DFT results

compound  space group  system  theory  remark  formation energy [eV/atom]  experiment
δ′-niobium(III) nitride  P6$_{3}$/mmc  -  GGA-PBEsol  -  -1.37  NbN (phase not stated): formation enthalpy = -59 kcal/mol (298 K)
PbSnO2  Pmm2  sheet, 1 layer  LDA  doubtful: it includes the strain energy of another functional's geometry  -1.29  -
AlScLu$_{2}$O$_{6}$  R3  -  SCAN  doubtful: it includes the strain energy of another functional's geometry  -3.68  -
SnSiO$_{4}$  Cmmm  -  GGA-PBEsol  -  -2.15  -
AgLaSb$_{2}$  P4/nmm  -  r²SCAN  doubtful: it includes the strain energy of another functional's geometry  -0.84  -
Ba2SnPbS4  P21  -  LDA  -  -1.54  -
AlGaInAsSb$_{2}$  Cm  -  revPBE  doubtful: it includes the strain energy of another functional's geometry  -0.21  -
NbTiZr$_{2}$HfN$_{5}$  Imm2  -  GGA-PBEsol  -  -1.80  -
Ni2Pt6GeSi3  Pm  -  GGA-PBE  -  -0.52  -
A-type scandium(III) oxide  -  -  PW91  doubtful: it includes the strain energy of another functional's geometry  -3.51  Sc2O3 (Ia-3): formation enthalpy = -1909.9 kJ/mol (298 K)
orthorhombic platinum monosilicide  Pnma  -  rev-vdW-DF2  doubtful: it includes the strain energy of another functional's geometry  -0.61  formation enthalpy = -120 kJ/mol, or -0.62 eV/atom (298.15 K)
In$_{2}$PBr  Pmn2$_{1}$  -  PBE+D3(BJ)  -  -0.33  -
Pt$_{2}$Nb  Immm  -  PET-OMAD-S (machine-learned potential)  -  -0.73  -
Zr$_{4}$C$_{3}$N  Pm-3m  -  AM05  -  -1.26  -
CdMg$_{2}$C$_{3}$N$_{6}$  C2/m  -  rVV10  doubtful: it includes the strain energy of another functional's geometry  -0.51  -
SnGeSe$_{2}$  Pmc2$_{1}$  -  rev-vdW-DF2  -  -0.35  -